Q: What does LDA give for delta-TiH2 ((001) biaxial strain, ε = -4.5%)?
A: The calculated energy gap is 0.0 eV.
In experiments on unstrained TiH2 (Fm-3m), the band gap is 0 eV (metallic, no gap).

Task: estimate the r2SCAN+D3(BJ)-ATM result for V3NbN4 [P4/mmm].
Answer: calculated energy gap 0.0 eV